Simulation summary

## Mn3Si (P6_3/mmc)
SevenNet-0 (machine-learned potential) results
remark: not the ground state
volume: 11.2 Å³ per atom
expt.: Mn3Si (Fm-3m): volume = 11.71 Å³/atom (diffraction)

## KSnAs (R3m)
LDA results
volume: 29.6 Å³ per atom
expt.: KSnAs (P63mc): volume = 31.13 Å³/atom (diffraction)

## NaAsTi2O6 (C2/m)
PBEsol results
volume: 13.3 Å³ per atom

## SrCaSc4O8 (F-43m), +0.75% biaxial strain in the (110) plane
r2SCAN results
volume: 13.9 Å³ per atom

## HfO2 (Pca2_1), uniaxial strain ε = +1% along [100]
optPBE-vdW results
volume: 11.4 Å³ per atom
expt.: unstrained HfO2 (P21/c): volume = 11.53 Å³/atom (diffraction)

## Ti2PtNiGe2 (R3m), uniaxial strain ε = -1% along [0001]
SevenNet-l3i5 (machine-learned potential) results
volume: 16.3 Å³ per atom

## Mo3Si2 (P4/mbm)
PBEsol results
volume: 14.1 Å³ per atom

## AgInCl4 (I-4), at 6 gigapascals
LDA results
volume: 20.9 Å³ per atom

## wurtzite ZnS (P63mc), -1% biaxial strain in the (10-10) plane
PBEsol results
volume: 19.0 Å³ per atom
expt.: unstrained ZnS (P63mc): volume = 19.81 Å³/atom (diffraction)

## Lu2BiAsO8 (C2), (001) in-plane biaxial strain of -1.2%
r2SCAN results
volume: 11.9 Å³ per atom

## Ru2NiAl3 (P-3m1), at 2.5 GPa
WC results
volume: 12.6 Å³ per atom

## ZrAuGaSn (P-1)
r2SCAN results
volume: 19.3 Å³ per atom